DFT results

ordered InGa0.5Al0.5Se3 (R3), under uniaxial strain of +0.75% in the [0001] direction by DFT-PBE (remark: doubtful) → DOS within ~0.2 eV of E_F 0.014 states/eV per atom
galena (lead sulfide) (Fm-3m) by DFT-PBE → cell volume per atom 27.0 A^3/atom; vs measured: volume = 25.91 Å³/atom (150 K, diffraction)
H2CoSeO5 (C2/c), -3% biaxial strain parallel to (001) by DFT-PBE → cell parameter a 6.874 angstrom, b-axis lattice constant 7.922 angstrom, c 7.808 angstrom, crystal density 3.796 g/cm3, mean nearest-neighbor separation 1.487 angstrom, shortest center-to-vertex distance in the H coordination polyhedron 1.004 angstrom
ReMo3S8 (P-6m2), +3% biaxial strain parallel to (0001) by DFT-PBE → largest local spin magnetic moment μ_spin 0.284 Bohr magnetons
ZrNb3O8 (Cmmm) by MACE-MPA-0 (machine-learned potential) → Hill-averaged shear modulus G_H 73.48 GPa, isotropic Young's modulus in the Voigt–Reuss–Hill (VRH) scheme 198.0 GPa, Voigt-Reuss-Hill Poisson ratio ν_VRH 0.347, isotropic aggregate V_P 7.556 km/s, transverse wave speed c_T in a polycrystalline solid 3.654 km/s, θ_D from the mean sound velocity 526.6 K
K2NiF4 (I4/mmm), +2.4% biaxial strain in the (001) plane by PET-OMat-S (machine-learned potential) → total energy per atom referenced to zero strain 5.190 meV/atom, direction-averaged in-plane stress σ_ip (positive for tension) 2.103 GPa
VNa3Rb2O4 (Ibam) by PBE+U → cell volume per atom 19.2 A^3/atom
ordered Ba0.5Sr0.5ZrO3 (Cmmm) by DFT (LDA) (remark: doubtful: it includes the strain energy of another functional's geometry) → energy relative to the Amm2 phase -5.41 meV/atom
ZnPtZr4 (C2/m), -1% biaxial strain parallel to (001) by MACE-MPA-0 (machine-learned potential) → total energy per atom referenced to zero strain 2.373 meV/atom, direction-averaged in-plane stress σ_ip (positive for tension) -1.881 GPa
AlSbP2Br2 (P2/m), same cell size and shape as AlSbP2Cl2 by DFT-PBE → theoretical energy band gap 0.00 eV
WNbSi4 (F222) by DFT-PBEsol → theoretical energy band gap 0.00 eV
sodium zinc orthosilicate (Pc) by HSE06@PBE → theoretical energy band gap 5.13 eV
bismuth ferrite (R3c), -1% biaxial strain parallel to (0001) by DFT-PBEsol (remark: not the ground state) → strain along the (0001) plane normal 1.007 %
lithium aluminum selenide (Pna21) by DFT-r2SCAN → cell volume per atom 23.2 A^3/atom
TaZr4C5 (I4/mmm) by DFT-PBEsol → cell parameter a 3.270 angstrom, c 23.09 angstrom, crystal density 8.152 g/cm3, mean nearest-neighbor separation 2.273 angstrom, shortest center-to-vertex distance in the C coordination polyhedron 2.216 angstrom, longest C bond length in the first coordination shell 2.389 angstrom
MoSiC2 (P3m1), +3% biaxial strain parallel to (10-10) by DFT-r2SCAN (remark: doubtful: the average over energy may be far from the value at the Fermi level itself, and can even change the other way) → DOS within ~0.2 eV of E_F 0.288 states/eV per atom
AlCuCo6 (P4/mmm) by DFT-PBEsol → formation energy from the elements -0.01 eV atom⁻¹
NbTi2PbO6 (P4/mmm) by DFT-PBE → cell volume per atom 11.9 A^3/atom
CoWSi (P3112) by DFT-PBEsol → formation energy from the elements -0.13 eV atom⁻¹
AgCrS2 (R3m), -1.5% uniaxial strain along [1-100] by DFT-PBEsol (remark: doubtful) → direction-averaged hole mass m_h (harmonic mean) 0.951 m_0
MnCrP2 (P-3m1) by DFT-PBE → cell volume per atom 12.4 A^3/atom
cubic barium stannate, same cell size and shape as PbSnO3 by DFT-PBE → bulk modulus B 161 GPa; vs measured: BaSnO3 (cubic perovskite, Pm-3m): bulk modulus = 178 GPa (powder, high-pressure x-ray diffraction)
ordered HgS0.4Se0.4Te0.2 (Imm2), +4.5% shear, axes [010] and [100] by DFT-PBEsol → mean nearest-neighbor separation 2.630 angstrom, shortest center-to-vertex distance in the Hg coordination polyhedron 2.570 angstrom, longest Hg bond length in the first coordination shell 2.788 angstrom
β-brass (ZnCu) (Pm-3m) by PET-OMat-S (machine-learned potential) (remark: without LO-TO splitting) → highest phonon wavenumber at q = 0 (without LO–TO splitting) 195 cm^-1
TiSi3O8 (C2/m) by DFT-PBE → theoretical min. direct gap 1.728 eV
AgP2BiSe6, sheet by HSE06@PBE → theoretical energy band gap 2.36 eV
Ag5InSn2 (Pmm2), +2.4% biaxial strain in the (010) plane by DFT-PBE → cell volume per atom 21.0 A^3/atom
Pd5Co2Fe3 (C2/m) by SevenNet-l3i5 (machine-learned potential) (remark: without LO-TO splitting) → highest phonon wavenumber at q = 0 (without LO–TO splitting) 263 cm^-1
ordered TiSi0.5Ge0.5 (Pmma), +1% biaxial strain parallel to (010) by WC → DOS within ~0.2 eV of E_F 0.541 states/eV per atom
NiSrK2N6O12 (Fm-3), pressure: 1.5 GPa by DFT-PBEsol → theoretical energy band gap 1.00 eV
ordered LiTa0.5Nb0.5O3 (R-3), +3% biaxial strain parallel to (0001) by DFT-PBE → min. optical phonon freq. at Γ (imag. as negative) -139.3 cm^-1
cubic double perovskite BYNO by PET-MAD-S 1.6+D3(BJ) (machine-learned potential) (remark: without LO-TO splitting) → highest phonon wavenumber at q = 0 (without LO–TO splitting) 796 cm^-1; vs measured: highest zone-centre phonon = 806 cm⁻¹ (powder, Raman)